First-principles data

Task: estimate the LDA result for 1T-SnS₂ (+2% equibiaxial strain in (0001), other strain components zero).
Answer: hole eff. mass (directional harmonic avg.) 0.378 m₀

When CdGa2S4 (I-4) is measured, the hole mass is 0.59 m_e (single crystal, 10 K, analysis of measured exciton spectra).
Task: estimate the TASK result for defect chalcopyrite CdGa₂S₄.
Answer: hole eff. mass (directional harmonic avg.) 0.574 m₀

Task: estimate the PBEsol result for B₂PSb (P4̄m2, #115) (at 4 gigapascals).
Answer: hole eff. mass (directional harmonic avg.) 0.238 m₀

Task: estimate the PBE result for Cd₃MgS₄ (P4̄m2, #115).
Answer: hole eff. mass (directional harmonic avg.) 0.403 m₀

Task: estimate the PBE result for AlN.
Answer: hole eff. mass (directional harmonic avg.) 0.658 m₀

Task: estimate the PBEsol result for O3-NaRhO₂ (-4.5% equibiaxial strain in (0001), other strain components zero).
Answer: hole eff. mass (directional harmonic avg.) 2.837 m₀, energy relative to the unstrained structure 56.90 meV atom⁻¹ and half-trace of the in-plane stress tensor (compression negative) -20.19 GPa

Task: estimate the PBE result for antifluorite Na₂Se (remark: doubtful).
Answer: hole eff. mass (directional harmonic avg.) 0.766 m₀

Task: estimate the MS2 result for B3 BeSe.
Answer: hole eff. mass (directional harmonic avg.) 0.387 m₀